DFT results

ordered YBiSe₁.₅Te₁.₅ (space group Cm) was studied in MACE-MPA-0+D3(BJ) (machine-learned potential), where its cell volume per atom equals 30.7 Å³/atom.
A 2D sheet of α-germanium(II) sulfide (number of layers: 2) was studied in DFT (LDA), where its ionization potential equals 5.14 eV. When GeS (orthorhombic (GeS-type, Pnma)) is measured, the ionisation energy is 5.7 eV (photoemission).